Calculated properties

Sn₂Zr₆C (space group No. 14)
functional: DFT-r2SCAN
bulk modulus: 107 GPa

Fe2VSi (space group P42/mmc)
functional: DFT-r2SCAN
bulk modulus: 178 GPa

tetragonal InLiO₂
functional: DFT-r2SCAN
bulk modulus: 108 GPa

SrCa4Ni5B5N5 (space group P4/n)
functional: r²SCAN+rVV10
bulk modulus: 137 GPa

In₄CsAs₃S₂ (space group No. 115)
functional: r²SCAN+rVV10
bulk modulus: 44 GPa

Sr5Ge3 (space group I4/mcm)
functional: DFT-r2SCAN
bulk modulus: 32 GPa

Zr7Co4As8 (space group F-43m)
functional: DFT-r2SCAN
bulk modulus: 116 GPa

Co3MnSe2S6 (space group R-3)
functional: DFT-r2SCAN
bulk modulus: 97 GPa

kappa-phase CoRe₄Hf₉
functional: DFT-r2SCAN
bulk modulus: 172 GPa

Mg₄W₃O₁₄ (space group No. 15)
functional: r²SCAN+U
bulk modulus: 126 GPa

Pt₃Ni₅ (space group No. 71)
functional: DFT-r2SCAN
bulk modulus: 229 GPa

ZrSiS (space group No. 129)
functional: DFT-r2SCAN
bulk modulus: 133 GPa
measured: bulk modulus 141 GPa (tetragonal PbFCl-type, high-pressure synchrotron XRD)

Sn₂AuSe₄ (space group No. 166)
functional: r²SCAN+rVV10
bulk modulus: 45 GPa

O1-NiO₂ (space group No. 164)
functional: r²SCAN+U
bulk modulus: 64 GPa

La₂BaGeS₂ (space group No. 164)
functional: DFT-r2SCAN
bulk modulus: 56 GPa

Ni₃Co₃Ti₂ (space group No. 47)
functional: DFT-r2SCAN
bulk modulus: 199 GPa

CsTaS2 (space group P63/mmc)
functional: r²SCAN+rVV10
bulk modulus: 83 GPa

Mn₅O₈ (space group No. 186)
functional: r²SCAN+U
bulk modulus: 159 GPa

Cu₃Cs₃Sb₂O₈ (space group No. 166)
functional: DFT-r2SCAN
bulk modulus: 20 GPa

Sn₁₀Pd₇Zr₆ (space group No. 21)
functional: DFT-r2SCAN
bulk modulus: 109 GPa

α-Se₄N₄
functional: r²SCAN+rVV10
bulk modulus: 15 GPa

NiSiO₃ (space group No. 148)
functional: DFT-r2SCAN
bulk modulus: 243 GPa

Pt3Cu4 (space group R-3m)
functional: DFT-r2SCAN
bulk modulus: 209 GPa

Sc₄Cs₂O₇ (space group No. 14)
functional: r²SCAN+rVV10
bulk modulus: 90 GPa